Computed values

formula; space group; system; functional; remark; result; expt.
In2AlAs3 (10-10) surface; P63mc; 3.6 Å thin film; HISS; -; calculated smallest direct gap 2.575 eV; -
Ra2AuO3 (010) surface; Immm; 8.9 Å thin film; HSE06; -; calculated smallest direct gap 2.788 eV; -
Ga2I3; P21/c; -; r²SCAN; -; calculated smallest direct gap 2.299 eV; -
Lu2S2Te (010) surface; Immm; 10.4 Å thin film; HISS; -; calculated smallest direct gap 3.188 eV; -
La2O3 (0001) surface; R-3c; 7.7 Å thin film; MGGAC; -; calculated smallest direct gap 3.166 eV; La2O3 (C-form, Ia-3): optical gap 5.6 eV (film, onset of strong absorption, UV absorption edge)
TiO2-II (110) surface; -; 7.0 Å thin film; r²SCAN; -; calculated smallest direct gap 3.371 eV; bulk TiO2 (anatase, I41/amd): smallest direct gap 3.5 eV
Ga4SiO8 (001) surface; C2/m; 15.1 Å thin film; HSEsol; -; calculated smallest direct gap 2.852 eV; -
HgGeSe (100) surface; Pmn21; 11.6 Å thin film; HISS; -; calculated smallest direct gap 0.782 eV; -
RbSnCl3 (100) surface; P21/m; 22.0 Å thin film; HSEsol; -; calculated smallest direct gap 4.043 eV; -
HgZn2S2Te (100) surface; Imm2; 6.0 Å thin film; HISS+SOC; -; calculated smallest direct gap 2.796 eV; -
TiSnPtSe6; P312; -; vdW-DF3-opt2; doubtful: the gap is so narrow that the bands may be crossed or inverted; calculated smallest direct gap 0.265 eV; -
SrTcO3 (100) surface; C2/m; 6.1 Å thin film; HISS; -; calculated smallest direct gap 2.431 eV; -
ThOHCl; R-3m; sheet, 3 layers; HISS; -; "calculated smallest direct gap 6.260 eV; hole mass (harmonic mean over directions) 3.061 m_e"; -
Rb2Ni3S4; Fmmm; -; WC; -; calculated smallest direct gap 0.807 eV; -
chalcopyrite AgInSe2; I-42d; (110) surface, 6.4 Å film; HSE06; -; calculated smallest direct gap 2.303 eV; bulk AgInSe2 (I-42d): band gap 1.18 eV
Cd2OTe (110) surface; I-42d; 6.1 Å thin film; HSE06; -; calculated smallest direct gap 1.811 eV; -
MgCdS2; Pna21; -; r²SCAN; -; calculated smallest direct gap 2.810 eV; -
Cs2GeI4 (100) surface; I4/mmm; 8.7 Å thin film; HSE06; -; calculated smallest direct gap 1.562 eV; -
rock-salt SrS; Fm-3m; (110) surface, 4.2 Å film; PBEsol; -; calculated smallest direct gap 2.732 eV; bulk SrS (NaCl structure, Fm-3m): smallest direct gap 4.83 eV (2 K, at X)
CaCO3 (001) surface; P-1; 12.5 Å thin film; HISS; -; calculated smallest direct gap 7.147 eV; -
CuBi3O6; P2/m; (110) surface, 9.5 Å film; HSE06; -; calculated smallest direct gap 1.377 eV; -
Ge4Si; I41/amd; -; r²SCAN; -; calculated smallest direct gap 0.630 eV; Si0.2Ge0.8 (hexagonal (lonsdaleite, 2H) random alloy, P63/mmc): band gap 0.57 eV (nanostructure, 4 K, photoluminescence)
CuBO2; I-42d; (110) surface, 6.1 Å film; HISS; -; calculated smallest direct gap 4.561 eV; -
Ga2AlN2P (100) surface; Imm2; 6.8 Å thin film; PBEsol+D3(BJ); -; calculated smallest direct gap 1.926 eV; -